With r2SCANh, we obtain for Ta₂CdBa₃O₉ [P3̄m1] a calculated band gap of 4.96 eV. Calculations on SbCl3F6 [P-1] with r2SCAN+D4 yield a density of 3.14 g/cm³ and an energy above competing phases of -14 meV/atom. Calculations on epsilon-InNi [P6/mmm] with derived from the RPA on formation and cohesion (on PBEsol's orbitals) yield a formation energy of a compound per In atom by the RPA of -0.39 eV. In experiments on InCsI4 (P21/c), the volume is 47.41 Å³/atom (diffraction). With PBE, we obtain for InCsI₄ [P6₂22] a volume of 74.9 Å³ per atom. With r²SCAN, we obtain for Rb2AlTi2BO8 [P3] a density of 3.25 g/cm³, an energy above competing phases of 45 meV/atom and a cohesive energy of 6.02 eV/atom. Calculations on FeUSi₂ [Cmcm] with r²SCAN yield a largest atomic moment of 2.04 μB, a magnetisation of 0.00 T and a size of the spin polarisation at Fermi level of 0.0 %. With PBE, we obtain for In₃La [P6₃/mmc] a volume of 27.5 Å³ per atom. Calculations on MnTiI2Cl2 [P2/m] with r2SCAN+U+rVV10 yield a magnetic moment of 0.00 μB per atom. Calculations on FeOF [Imma] with r2SCAN+U yield a calculated least direct gap of 3.38 eV. Calculations on BaTi2P2 [I4/mmm] with r²SCAN yield a magnetic moment of 0.00 μB per atom. With r2SCAN+rVV10, we obtain for ZnYPSe [P6₃mc] a magnetic moment of 0.00 μB per atom. When MnO (P63mc) is measured, the volume is 13.26 Å³/atom (diffraction). Calculations on MnO [Fm3̄m] with r2SCAN+U yield a volume of 11.0 Å³ per atom. With HSE06, we obtain for Zr₂ZnN₂Cl₄ [R3̄m] a calculated least direct gap of 3.22 eV. With r2SCAN+rVV10, we obtain for TaKS₃ [P2₁/m] a magnetic moment of 0.00 μB per atom. Calculations on La2SbAs [R-3m] with the RPA on formation and cohesion (on PBEsol's orbitals) yield a formation energy by the RPA of -1.51 eV per atom. Experimentally, Li2CO3 (C2/c) has a volume of 9.74 Å³/atom (diffraction). Calculations on Li2CO3 [P63/mcm] with r²SCAN yield a volume of 8.0 Å³ per atom.